PBE run on TiZr3O8 (I4/mmm), at 2 GPa finished: atomic volume = 10.7 A^3/atom
PET-MAD-S 1.6 (machine-learned potential) run on Ag3Zn3Sn2 (Pmm2) (remark: doubtful: it relaxed to a cell whose proportions differ from the given one's by over 8%) finished: formation energy = 0.10 eV/atom
PBE run on 3C-AlN, under uniaxial strain of +1.5% in the [111] direction finished: atomic volume = 10.8 A^3/atom [experimental value: unstrained AlN (P63mc): volume = 10.43 Å³/atom (diffraction)]
HSEsol run on WO3 (Pm-3m), -0.8% biaxial strain in the (110) plane finished: calculated smallest direct gap = 2.760 eV [experimental value: unstrained WO3 (P21/c): smallest direct gap = 3.5 eV (direct optical gap, photoelectrochemical)]